{"formula": "Tl₂Te", "sg": "C2/m", "case": "same cell size and shape as In₂Te", "xc": "PET-OMat-S (machine-learned potential)", "remark": "without LO-TO splitting", "top optical phonon [cm⁻¹]": 108}
{"formula": "InGa₄P₅", "sg": "R3m", "case": "+2% uniaxial deformation along [0001], cell otherwise fixed", "xc": "DFT-r2SCAN", "remark": "without LO-TO splitting", "top optical phonon [cm⁻¹]": 375}
{"formula": "LaInF₆", "sg": "Fm-3m", "case": "biaxially strained by +2% in the (001) plane", "xc": "DFT-HSE06", "remark": "without LO-TO splitting", "top optical phonon [cm⁻¹]": 559}
{"formula": "Ga₃B₂NAs₄", "sg": "R3m", "xc": "DFT-PBEsol", "remark": "without LO-TO splitting", "top optical phonon [cm⁻¹]": 642}
{"formula": "Mg₂FeH₆", "sg": "Fm-3m", "case": "under 20 GPa pressure", "xc": "PET-OMAD-S (machine-learned potential)", "remark": "without LO-TO splitting", "top optical phonon [cm⁻¹]": 2061, "measured": "Mg2FeH6 (Fm-3m) at ambient pressure: highest zone-centre phonon = 1873 cm⁻¹ (Raman and inelastic neutron scattering)"}
{"formula": "NiPtCl₆", "sg": "R-3", "xc": "DFT-r2SCAN", "remark": "without LO-TO splitting", "top optical phonon [cm⁻¹]": 336}
{"formula": "LuCo2B2", "sg": "Fddd", "xc": "SevenNet-l3i5 (machine-learned potential)", "remark": "without LO-TO splitting", "top optical phonon [cm⁻¹]": 711}
{"formula": "HfFeIrIn", "sg": "F-43m", "case": "biaxially strained by -1.2% in the (110) plane", "xc": "DFT-r2SCAN", "remark": "without LO-TO splitting", "top optical phonon [cm⁻¹]": 233}
{"formula": "CaLaPtCu", "sg": "Amm2", "xc": "DFT-PBEsol", "remark": "without LO-TO splitting", "top optical phonon [cm⁻¹]": 184}
{"formula": "beta-CuCNS", "sg": "R3m", "xc": "DFT-r2SCAN", "remark": "without LO-TO splitting", "top optical phonon [cm⁻¹]": 2230, "measured": "highest zone-centre phonon = 2173 cm⁻¹ (3-layer polytype, powder, Raman)"}
{"formula": "Ni₂SnSb", "sg": "P-6m2", "xc": "DFT-HSE06", "remark": "without LO-TO splitting", "top optical phonon [cm⁻¹]": 259}
{"formula": "YAlCO", "sg": "R-3m", "xc": "DFT-r2SCAN", "remark": "without LO-TO splitting", "top optical phonon [cm⁻¹]": 771}
{"formula": "Mo₃Rh", "sg": "Fm-3m", "xc": "DFT-PBEsol", "remark": "without LO-TO splitting", "top optical phonon [cm⁻¹]": 180}
{"formula": "CaLaPt", "sg": "Cmcm", "xc": "DFT-HSE06", "remark": "without LO-TO splitting", "top optical phonon [cm⁻¹]": 173}
{"formula": "NaLi₃B₂F₁₀", "sg": "C2/m", "case": "biaxially strained by -0.5% in the (001) plane", "xc": "HISS", "remark": "without LO-TO splitting", "top optical phonon [cm⁻¹]": 1137}
{"formula": "Ag₂InSnSb₂", "sg": "R3m", "case": "-2.25% uniaxial deformation along [0001], cell otherwise fixed", "xc": "PET-OMat-S (machine-learned potential)", "remark": "without LO-TO splitting", "top optical phonon [cm⁻¹]": 130}
{"formula": "Nb₂PbC", "sg": "P6₃/mmc", "xc": "vdW-DF2", "remark": "without LO-TO splitting", "top optical phonon [cm⁻¹]": 561}
{"formula": "Sn₂GeSi", "sg": "P3m1", "xc": "DFT-r2SCAN", "remark": "without LO-TO splitting", "top optical phonon [cm⁻¹]": 430}
{"formula": "ZrPdCu₄", "sg": "F-43m", "xc": "DFT-r2SCAN", "remark": "without LO-TO splitting", "top optical phonon [cm⁻¹]": 342}
{"formula": "Sc2HfP2", "sg": "Immm", "xc": "MACE-MPA-0 (machine-learned potential)", "remark": "without LO-TO splitting", "top optical phonon [cm⁻¹]": 364}
{"formula": "ZrTaSi", "sg": "I4/mmm", "case": "sheared by +4.5% between the [001] and [100] axes", "xc": "DFT-HSE06", "remark": "without LO-TO splitting", "top optical phonon [cm⁻¹]": 359}
{"formula": "Al₄PAsSb₂", "sg": "Pmm2", "xc": "DFT-PBEsol", "remark": "without LO-TO splitting", "top optical phonon [cm⁻¹]": 390}
{"formula": "Ag₃PdNi", "sg": "P2/m", "xc": "DFT-PBEsol", "remark": "without LO-TO splitting", "top optical phonon [cm⁻¹]": 239}
{"formula": "MoB3", "sg": "R-3m", "case": "+0.8% biaxial strain in the (0001) plane", "xc": "HSE12s", "remark": "without LO-TO splitting", "top optical phonon [cm⁻¹]": 963}